DFT results

crystal & space group & functional & remark & result & expt. \\
\hline
FeBe5 & F-43m & PBE & - & highest magnetic moment on any atom 1.35 Bohr magnetons; volume magnetization μ_0M 0.35 T; Fermi-level spin polarization magnitude 68 %; ferromagnetic stabilization energy relative to the lowest competing magnetic order 26 meV per magnetic atom & - \\
Hf7Ti5Sb4As2 & Amm2 & r2SCAN & - & highest magnetic moment on any atom 0.41 Bohr magnetons; volume magnetization μ_0M 0.07 T; Fermi-level spin polarization magnitude 44 %; ferromagnetic stabilization energy relative to the lowest competing magnetic order 6 meV per magnetic atom & - \\
Ca2CrSbO6 & P-31c, No. 163 & r2SCAN+U & - & highest magnetic moment on any atom 2.41 Bohr magnetons; volume magnetization μ_0M 0.00 T; ferromagnetic stabilization energy relative to the lowest competing magnetic order -4 meV per magnetic atom & Ca2CrSbO6 (P21/c): ordered moment = 2.564 μB (for Cr, 2 K, neutron powder diffraction), saturation moment per atom = 0.236 μB (powder, 5 K, magnetometry) \\
Rb2NiVF6 & Fm-3m, No. 225 & r2SCAN & - & highest magnetic moment on any atom 2.30 Bohr magnetons; volume magnetization μ_0M 0.42 T; ferromagnetic stabilization energy relative to the lowest competing magnetic order 7.3 meV per magnetic atom & - \\
MnScO3 & R-3, No. 148 & r2SCAN+U & the magnetic order is undecided & highest magnetic moment on any atom 4.06 Bohr magnetons; volume magnetization μ_0M 0.84 T; ferromagnetic stabilization energy relative to the lowest competing magnetic order 0.0 meV per magnetic atom & MnScO3 (hexagonal, P63cm): ordered moment = 4 μB (for Mn, 4.2 K, approximate) \\
Li2MnV3O8 & R3, No. 146 & r2SCAN+U & - & highest magnetic moment on any atom 3.96 Bohr magnetons; volume magnetization μ_0M 0.00 T; ferromagnetic stabilization energy relative to the lowest competing magnetic order -2 meV per magnetic atom & - \\
NaCo3O6 & C2/m, No. 12 & r2SCAN & - & highest magnetic moment on any atom 0.90 Bohr magnetons; volume magnetization μ_0M 0.00 T; ferromagnetic stabilization energy relative to the lowest competing magnetic order -15 meV per magnetic atom & - \\
SrYNiCoO5 & P4mm, No. 99 & r2SCAN & - & highest magnetic moment on any atom 2.52 Bohr magnetons; volume magnetization μ_0M 0.00 T; Fermi-level spin polarization magnitude 0.0 %; ferromagnetic stabilization energy relative to the lowest competing magnetic order -148 meV per magnetic atom & - \\
titanium(III) sulfide & R-3, No. 148 & r2SCAN & the magnetic order is undecided & highest magnetic moment on any atom 0.48 Bohr magnetons; volume magnetization μ_0M 0.08 T; Fermi-level spin polarization magnitude 17 %; ferromagnetic stabilization energy relative to the lowest competing magnetic order 3 meV per magnetic atom & - \\
samarium nickelate & Pnma, No. 62 & r2SCAN+U & 4f moments left out & highest magnetic moment on any atom 1.45 Bohr magnetons; volume magnetization μ_0M 0.21 T; ferromagnetic stabilization energy relative to the lowest competing magnetic order 34 meV per magnetic atom & - \\
Cs4MnSb2Cl12 & R-3m & r2SCAN+U+rVV10 & - & highest magnetic moment on any atom 4.44 Bohr magnetons; volume magnetization μ_0M 0.00 T; ferromagnetic stabilization energy relative to the lowest competing magnetic order -1 meV per magnetic atom & - \\
Fe2S & Pnma, No. 62 & r2SCAN+rVV10 & - & highest magnetic moment on any atom 3.10 Bohr magnetons; volume magnetization μ_0M 1.84 T; Fermi-level spin polarization magnitude 99 %; ferromagnetic stabilization energy relative to the lowest competing magnetic order 34 meV per magnetic atom & - \\
ytterbium oxychloride & R-3m, No. 166 & r2SCAN+rVV10 & the magnetic order is undecided & highest magnetic moment on any atom 0.92 Bohr magnetons; volume magnetization μ_0M 0.21 T; ferromagnetic stabilization energy relative to the lowest competing magnetic order 0.0 meV per magnetic atom & saturation moment per atom = 0.5333 μB (layered trigonal R-3m, single crystal, in a saturating field, along c, 1.8 K, vibrating sample magnetometry) \\
Cu3CoO6 & R-3, No. 148 & r2SCAN+U & - & highest magnetic moment on any atom 0.94 Bohr magnetons; volume magnetization μ_0M 0.24 T; ferromagnetic stabilization energy relative to the lowest competing magnetic order -25 meV per magnetic atom & - \\
Na3Mn5Si8O24 & C2/m, No. 12 & r2SCAN+U+rVV10 & - & highest magnetic moment on any atom 4.11 Bohr magnetons; volume magnetization μ_0M 0.57 T; ferromagnetic stabilization energy relative to the lowest competing magnetic order 2 meV per magnetic atom & - \\
K2TaBr6 & I4/mmm, No. 139 & r2SCAN & - & highest magnetic moment on any atom 0.60 Bohr magnetons; volume magnetization μ_0M 0.00 T; ferromagnetic stabilization energy relative to the lowest competing magnetic order -6 meV per magnetic atom & - \\
Mn5Ni2Zn2Ga & C2/m & r2SCAN & - & highest magnetic moment on any atom 3.77 Bohr magnetons; volume magnetization μ_0M 1.76 T; Fermi-level spin polarization magnitude 6 %; ferromagnetic stabilization energy relative to the lowest competing magnetic order 53 meV per magnetic atom & - \\
triiron tetraselenide & Pmm2, No. 25 & PBE & - & highest magnetic moment on any atom 2.20 Bohr magnetons; volume magnetization μ_0M 0.00 T; Fermi-level spin polarization magnitude 0.0 % & Fe3Se4 (monoclinic Cr3S4 type, C2/m): ordered moment = 2.27 μB (powder, for Fe, 4.2 K, neutron diffraction); Fe3Se4 (monoclinic, NiAs type with ordered vacancies, C2/m): saturation magnetisation = 0.101 T (single crystal, 90 K, torque) \\
UNbO4Cl2 & P-1, No. 2 & r2SCAN+rVV10 & - & highest magnetic moment on any atom 0.86 Bohr magnetons; volume magnetization μ_0M 0.00 T; ferromagnetic stabilization energy relative to the lowest competing magnetic order -4 meV per magnetic atom & - \\
V3Ni3BeSi2 & P-62m & r2SCAN & - & highest magnetic moment on any atom 1.03 Bohr magnetons; volume magnetization μ_0M 0.12 T; Fermi-level spin polarization magnitude 36 %; ferromagnetic stabilization energy relative to the lowest competing magnetic order -24 meV per magnetic atom & - \\
NbMoBr6 & P-31m, No. 162 & r2SCAN+U+rVV10 & - & highest magnetic moment on any atom 2.05 Bohr magnetons; volume magnetization μ_0M 0.00 T; ferromagnetic stabilization energy relative to the lowest competing magnetic order -9 meV per magnetic atom & - \\
YFe2N2 & P-3m1, No. 164 & r2SCAN & - & highest magnetic moment on any atom 3.11 Bohr magnetons; volume magnetization μ_0M 1.37 T; Fermi-level spin polarization magnitude 100 %; ferromagnetic stabilization energy relative to the lowest competing magnetic order 50 meV per magnetic atom & - \\
VMnBC & Cmcm, No. 63 & r2SCAN & - & highest magnetic moment on any atom 1.68 Bohr magnetons; volume magnetization μ_0M 0.00 T; Fermi-level spin polarization magnitude 0.0 %; ferromagnetic stabilization energy relative to the lowest competing magnetic order -80 meV per magnetic atom & - \\
V4O3(PO4)2 & P-1 & r2SCAN & - & highest magnetic moment on any atom 1.53 Bohr magnetons; volume magnetization μ_0M 0.00 T; ferromagnetic stabilization energy relative to the lowest competing magnetic order -2 meV per magnetic atom & - \\
cubic Laves phase YCo2 & Fd-3m, No. 227 & r2SCAN & - & highest magnetic moment on any atom 1.47 Bohr magnetons; volume magnetization μ_0M 0.50 T; Fermi-level spin polarization magnitude 75 %; ferromagnetic stabilization energy relative to the lowest competing magnetic order 35.4 meV per magnetic atom & YCo2 (amorphous): saturation moment per atom = 1.07 μB (approximate, moment per Co atom) \\
EuBeP & P-6m2 & r2SCAN & - & highest magnetic moment on any atom 6.91 Bohr magnetons; volume magnetization μ_0M 1.64 T; Fermi-level spin polarization magnitude 12 %; ferromagnetic stabilization energy relative to the lowest competing magnetic order 17 meV per magnetic atom & - \\
rhenium dioxide & Fm-3m, No. 225 & PBE & - & highest magnetic moment on any atom 0.56 Bohr magnetons; volume magnetization μ_0M 0.40 T; Fermi-level spin polarization magnitude 100 %; ferromagnetic stabilization energy relative to the lowest competing magnetic order 18 meV per magnetic atom & - \\
CuMn2F6 & P-1, No. 2 & r2SCAN+U & - & highest magnetic moment on any atom 4.25 Bohr magnetons; volume magnetization μ_0M 0.41 T; ferromagnetic stabilization energy relative to the lowest competing magnetic order -50 meV per magnetic atom & - \\
K2NiOsO6 & Fm-3m & r2SCAN+rVV10 & - & highest magnetic moment on any atom 1.69 Bohr magnetons; volume magnetization μ_0M 0.00 T; ferromagnetic stabilization energy relative to the lowest competing magnetic order -52 meV per magnetic atom & - \\
LiScCl3 & C2/c, No. 15 & r2SCAN & - & highest magnetic moment on any atom 0.59 Bohr magnetons; volume magnetization μ_0M 0.00 T; ferromagnetic stabilization energy relative to the lowest competing magnetic order -4.2 meV per magnetic atom & - \\
Co7Al & Fm-3m, No. 225 & r2SCAN & - & highest magnetic moment on any atom 1.94 Bohr magnetons; volume magnetization μ_0M 1.53 T; Fermi-level spin polarization magnitude 68 %; ferromagnetic stabilization energy relative to the lowest competing magnetic order 135 meV per magnetic atom & - \\
LiCoAlF6 & P312 & r2SCAN+U & - & highest magnetic moment on any atom 2.68 Bohr magnetons; volume magnetization μ_0M 0.00 T; ferromagnetic stabilization energy relative to the lowest competing magnetic order -1 meV per magnetic atom & - \\